HSE06@PBE predicts that S_Se⁰ (site 2 of 2) in In₃GaSe₂S₂ (space group P3m1) (32-atom supercell) has a computed max. energy gap near E_F of 1.147 eV and a computed energy gap between occupied and unoccupied states of 1.147 eV.
DFT-HSE06 predicts that V_O⁰ (4-fold site) in lanthanum yttrium oxide (space group P3m1) (30-atom supercell) has a computed max. energy gap near E_F of 3.715 eV and a computed energy gap between occupied and unoccupied states of 1.410 eV.
HSE06@PBE predicts that V_Te⁰ (site 1 of 4) in BiSb₃Se₂Te₄ (space group P1) (30-atom supercell) (remark: doubtful: the step to a band edge, which was taken from another method's bands, may not hold here) has a computed max. energy gap near E_F of 0.308 eV and a computed energy gap between occupied and unoccupied states of 0.308 eV.
DFT-PBE predicts that As substituting for Te in rock-salt SrTe (space group Fm-3m) (1 in 16) has a computed max. energy gap near E_F of 1.574 eV and a computed energy gap between occupied and unoccupied states of 0.000 eV. When undoped SrTe (Fm-3m) is measured, the smallest direct gap is 3.6 eV (optical spectroscopy).
HSE06@PBE predicts that W2SSeTe2 (space group P3m1) has a computed max. energy gap near E_F of 0.629 eV and a computed energy gap between occupied and unoccupied states of 0.629 eV.
HSE06+D3(BJ) gives V_C⁰ in silicon carbide (space group I4̄m2) (32-atom simulation cell, +1% equibiaxial strain parallel to (001)) a computed max. energy gap near E_F of 1.521 eV, a computed energy gap between occupied and unoccupied states of 0.000 eV, a net spin magnetization integrated over the cell of 1.992 Bohr magnetons and a largest local magnetic moment (spin contribution) of 0.115 Bohr magnetons. In the lab, undoped SiC (hexagonal, P63mc) shows a band gap of 2.86 eV (single crystal, 300 K, indirect, optical absorption).
r2SCAN+rVV10 predicts that GeBi2Sb2Se7 (space group P3m1) has a computed max. energy gap near E_F of 0.323 eV and a computed energy gap between occupied and unoccupied states of 0.323 eV.
DFT-PBE predicts that InAlAsP (space group Pmm2) has a computed max. energy gap near E_F of 1.111 eV and a computed energy gap between occupied and unoccupied states of 1.111 eV.
r2SCANh predicts that Mg₃MnTe₄ (space group P4̄m2) has a computed max. energy gap near E_F of 3.432 eV, a computed energy gap between occupied and unoccupied states of 3.432 eV and a largest local magnetic moment (spin contribution) of 4.405 Bohr magnetons.
DFT-PBE predicts that Li₃NbS₄ (space group P4̄3m) has a computed max. energy gap near E_F of 2.826 eV and a computed energy gap between occupied and unoccupied states of 2.826 eV.
DFT-PBE gives a neutral Al vacancy (site 3 of 8) in InGaAl8As10 (space group P1) (40-atom cell) a computed max. energy gap near E_F of 1.002 eV and a computed energy gap between occupied and unoccupied states of 0.000 eV.
DFT-PBEsol predicts that K₃NbO₈ (space group I4̄2m) has a computed max. energy gap near E_F of 2.786 eV and a computed energy gap between occupied and unoccupied states of 2.786 eV.
DFT-PBEsol predicts that Te substituting for P (next to 1 Al and 3 Ga) in Ga2AlP2As (space group P3m1) (1 in 8) has a computed max. energy gap near E_F of 0.992 eV and a computed energy gap between occupied and unoccupied states of 0.000 eV.
r2SCAN+D3(BJ) gives a neutral S vacancy (site 7 of 7) in Sn4S7Se (space group P3m1) (36-atom cell) a computed max. energy gap near E_F of 0.944 eV and a computed energy gap between occupied and unoccupied states of 0.944 eV.
PBE+D3(BJ) gives Hf₂ZrS₆ (space group P3̄m1) a computed max. energy gap near E_F of 0.739 eV and a computed energy gap between occupied and unoccupied states of 0.739 eV.
GFN1-xTB (tight binding) predicts that P_Si (site 4 of 9) in GeSi₉ (space group R3m) (sublattice concentration 1/36) has a computed max. energy gap near E_F of 0.272 eV and a computed energy gap between occupied and unoccupied states of 0.000 eV.
r2SCANh predicts that Sn_Cr in copper chromium disulfide (space group R3m) (sublattice concentration 1/7) has a computed max. energy gap near E_F of 0.527 eV, a net spin magnetization integrated over the cell of 17 Bohr magnetons and a largest local magnetic moment (spin contribution) of 3.073 Bohr magnetons. Measurements on CuCrS2 (R3m) find a band gap of 0.83 eV (nanostructure, UV-vis-NIR absorption).
DFT-r2SCAN gives V_P⁰ (site 2 of 2) in anti-bixbyite magnesium phosphide (40-atom supercell) a computed max. energy gap near E_F of 1.335 eV and a computed energy gap between occupied and unoccupied states of 0.000 eV. As measured, undoped Mg3P2 (Ia-3) has a band gap of 1.6 eV (approximate value).
HSE06@PBE gives In_Mo in a sheet of WMoS₄ (in-plane strain ε_xx = ε_yy = +1%, 16.7% In) (remark: doubtful) a computed max. energy gap near E_F of 0.875 eV and a net spin magnetization integrated over the cell of 2.999 Bohr magnetons.
DFT-PBE predicts that N_O (5-fold site) in strontium copper tellurate (space group I4/m) (16.7% N doping) (remark: doubtful: the moment doesn't fit the electron count, so bands are partly filled on this k-mesh) has a computed max. energy gap near E_F of 0.453 eV and a computed energy gap between occupied and unoccupied states of 0.000 eV.
PBE+D3 predicts that wurtzite AlN (space group P63mc) has a computed max. energy gap near E_F of 4.326 eV and a computed energy gap between occupied and unoccupied states of 4.326 eV. As measured, AlN (P63mc) has a band gap of 6.28 eV (hexagonal, 0 K).
DFT-PBE gives In_Ga (site 2 of 2) in Ga₃AlP₄ (space group Pmm2) (sublattice concentration 1/12) a computed max. energy gap near E_F of 1.620 eV and a computed energy gap between occupied and unoccupied states of 1.620 eV.
PBE0@PBE gives lead(II) sulfite (space group P2₁/m) a computed max. energy gap near E_F of 5.153 eV and a computed energy gap between occupied and unoccupied states of 5.153 eV.
HSE06@PBE gives Cd₂SeTe (space group P4̄m2) a computed max. energy gap near E_F of 1.174 eV and a computed energy gap between occupied and unoccupied states of 1.174 eV.
DFT-PBE predicts that a neutral O vacancy (site 4 of 4) in GeSi3O8 (space group C2) (24-atom cell) has a computed max. energy gap near E_F of 4.715 eV and a computed energy gap between occupied and unoccupied states of 4.715 eV.
DFT (LDA) gives 4H-zinc(II) sulfide a computed max. energy gap near E_F of 2.349 eV and a computed energy gap between occupied and unoccupied states of 2.349 eV. As measured, it has a band gap of 3.85 eV (4H).
DFT-PBEsol gives boron subphosphide (space group R3̄m) a computed max. energy gap near E_F of 2.410 eV and a computed energy gap between occupied and unoccupied states of 2.410 eV. Measurements on B6P (R-3m) find a band gap of 3.35 eV.
DFT (LDA) predicts that KRb₂Au₃Sb₂ (space group R3̄m) has a computed max. energy gap near E_F of 1.157 eV and a computed energy gap between occupied and unoccupied states of 1.157 eV.
DFT-HSE06 gives Au_Mg (next to 1 S and 3 Se) in Mg₂Cd₄S₅Se (space group P3m1) (sublattice concentration 1/6) a computed max. energy gap near E_F of 1.708 eV and a computed energy gap between occupied and unoccupied states of 0.000 eV.
DFT-HSE06 gives CuAlCr₄S₈ (space group F4̄3m) a computed max. energy gap near E_F of 1.556 eV, a computed energy gap between occupied and unoccupied states of 1.556 eV and a largest local magnetic moment (spin contribution) of 3.120 Bohr magnetons. When CuAlCr4S8 (F-43m) is measured, the ordered moment is 2.2 μB (for Cr, 2 K, powder neutron diffraction).
DFT-PBE predicts that Bi_Ge (site 5 of 6) in SiGe (space group P3m1) (sublattice concentration 1/18) has a computed max. energy gap near E_F of 0.314 eV and a computed energy gap between occupied and unoccupied states of 0.000 eV. In experiments on Si0.5Ge0.5 (alloy, amorphous), the optical gap is 1.45 eV (film, hydrogenated a-Si,Ge:H, about 50 at.% Ge, glow discharge, Tauc plot).
DFT-PBE gives CdMgSSe (space group P3m1) a computed max. energy gap near E_F of 1.642 eV and a computed energy gap between occupied and unoccupied states of 1.642 eV.